First-principles data

InGaO3 (space group Cm) by r2SCAN => reciprocal of the direction-averaged inverse hole effective mass 1.861 m0
HfPtSi (space group F-43m) by HSE06 => calculated minimum direct band gap 2.997 eV
Sr2ZrTiO6 (space group P4/mmm), at 6 GPa by r2SCAN => mean atomic volume 13 Å³/atom
PtNi3Al4 (space group P4/mmm), +1% biaxial strain in the (100) plane by PBE => lattice parameter c 2.975 Å, volumetric mass density 7.727 g cm⁻³, average nearest-neighbor distance 2.525 Å, shortest center-to-vertex distance in the Pt coordination polyhedron 2.624 Å, longest Pt–X distance (X = first-shell neighbor) 2.978 Å, lattice strain perpendicular to the (100) planes -1.425 %
CsCl-type CdLa by r2SCAN => bulk modulus B_0 46 GPa
Pd2ZnBi (space group Fm-3m) by PET-OMAD-S (machine-learned potential) (remark: without LO-TO splitting) => highest optical phonon frequency at Γ 123 cm^-1
La2MoSbSe2 (space group P-4m2), at 3 GPa by PBE => length of lattice vector a 4.022 Å, lattice parameter c 9.472 Å, volumetric mass density 7.081 g cm⁻³, average nearest-neighbor distance 2.924 Å, shortest center-to-vertex distance in the Sb coordination polyhedron 2.844 Å, longest Sb–X distance (X = first-shell neighbor) 2.844 Å
AgAu2Bi (space group F-43m) by PBE+D3(BJ) => mean atomic volume 20 Å³/atom
ordered Mg0.5Zn0.5O (space group P-4m2), +0.75% biaxial strain in the (001) plane by r2SCAN => static dielectric constant ε_0 7
RhPtAl2 (space group P4/mmm) by PBE => density of states within about 0.2 eV of the Fermi energy 0.402 states/eV per atom, average band velocity magnitude at E_F 6.106 10⁵ m/s
NbWMo2S8 (space group Pmm2) by LDA (remark: doubtful: it includes the strain energy of another functional's geometry) => E_f -1.1 eV per atom
ordered Sb2Se0.5S0.5 (space group P-3m1) by r2SCAN+rVV10 (remark: doubtful) => density of states within about 0.4 eV of the Fermi energy 0.419 states/eV per atom
Ba2CaCl6 (space group I4/mmm) by PET-MAD-S 1.6 (machine-learned potential) => lowest optical-branch frequency at the BZ center (negative for an imaginary mode) -43.96 cm^-1
rutile TiO2, -1% uniaxial strain along [100] by PBEsol => mean atomic volume 10 Å³/atom; vs experimental value: unstrained TiO2 (P42/mnm): volume 10.41 Å³/atom (diffraction)
In5AlN6 (space group R3) by HSE06 => calculated E_g 1.3 eV
W5Mo3 (space group P2), at 12 GPa by r2SCAN => density of states within about 0.2 eV of the Fermi energy 0.447 states/eV per atom